Simulation summary

Compound & Symmetry & Case & Theory & Remark & Result & expt. \\
\hline
ordered Sn₀.₅Ge₀.₅Se & Pmc2₁ & - & rev-vdW-DF2 & - & length of lattice vector a 4.033 angstrom; unit-cell edge length b 4.434 angstrom; c-axis length 11.30 angstrom; ρ 5.742 g/cm3; nearest-neighbor distance averaged over all atoms 2.638 angstrom & - \\
RbAu₃BrICl₂ & P4/mmm & - & DFT (PBEsol) & - & ρ 7.367 g/cm3; nearest-neighbor distance averaged over all atoms 2.802 angstrom; length of lattice vector a 5.603 angstrom; average Au-site bond length (6 nearest neighbors) 3.009 angstrom & - \\
AuNiSn2 & R3 & - & LAK & doubtful: it includes the strain energy of another functional's geometry & heat of formation 0.0 eV atom⁻¹ & - \\
Al3BSb4 & R3m & - & DFT-LDA & - & average volume per atom 26 A^3/atom & - \\
Rh₅Ga₂As & Pbam & +1% biaxial strain in the (100) plane & DFT (PBE) & - & density of electronic states g(E) within roughly 0.4 eV on either side of the Fermi level 0.539 states/eV per atom & - \\
Bi₂FeScO₆ & R3 & - & DFT (PBE) & - & ρ 7.520 g/cm3; nearest-neighbor distance averaged over all atoms 2.071 angstrom; length of lattice vector a 5.712 angstrom; c-axis length 14.41 angstrom; average Sc-site bond length (6 nearest neighbors) 2.140 angstrom & - \\
ordered Sn₀.₅Si₀.₅C & P3m1 & +2.4% biaxial strain in the (0001) plane & RPBE & - & directionally averaged hole effective mass (harmonic mean) 0.425 mₑ & - \\
3C-barium ruthenate & - & - & DFT (PBE) & doubtful & maximum atom-resolved spin moment 1.320 μ_B & - \\
ordered In₀.₅Ga₀.₅Se & - & two-dimensional (2D) nanosheet, +1.2% biaxial strain in its plane & DFT (PBEsol) & - & lowest optical phonon frequency at Γ (imaginary shown as negative) 43.78 cm-1 & - \\
A-type lanthanum oxide & - & -3% biaxial strain in the (0001) plane & PBE+D3(BJ) & - & lowest optical phonon frequency at Γ (imaginary shown as negative) 104.2 cm-1 & - \\
PbHgSSe & Pmm2 & - & PBE+D3 & - & density of electronic states g(E) within roughly 0.2 eV on either side of the Fermi level 0.188 states/eV per atom; mean carrier speed at the Fermi energy 5.957 10⁵ m/s & - \\
MgO & Fm-3m & -2.4% biaxial strain in the (001) plane & PET-MAD-S 1.6 (machine-learned potential) & - & average volume per atom 9 A^3/atom & unstrained MgO (Fm-3m): volume 9.34 Å³/atom (diffraction) \\
CrAlO2Cl2 & Pmm2 & - & LDA+U & - & total magnetic moment per atom 0.5 μB/atom & - \\
Li₂CuS₂ & P4̄m2 & P-4m2 order with 33% unlike pairs & PBE+D3(BJ) & doubtful: it includes the strain energy of another functional's geometry & E_rel (reference: P4̄m2 ordering, 67% unlike pairs) 64.87 meV/atom & - \\
W₆PtAl & Pm3̄ & +0.5% biaxial strain in the (001) plane & PET-OMAD-S (machine-learned potential) & - & strain energy 1.425 meV/atom; ⟨σ_∥⟩ (tension positive) 2.952 GPa & - \\
LuYAl₂O₆ & Pmma & Pmma order with 67% unlike pairs & DFT (PBE) & - & average volume per atom 10 A^3/atom & - \\